[vdW-DF3-opt2] hexagonal diamond Si: volume = 20 Å³ per atom [observed: Si (Fd-3m): volume 20.02 Å³/atom (300 K, diffraction)]
[r2SCAN] BaGaAlTe4 (space group P4/nbm): calculated band gap = 1.4 eV
[PET-OMat-S (machine-learned potential)] AlCu3 (space group P4/mmm): volume = 12 Å³ per atom
[SG4] LiInSeTe (space group R3m): energy of formation = -0.6 eV per atom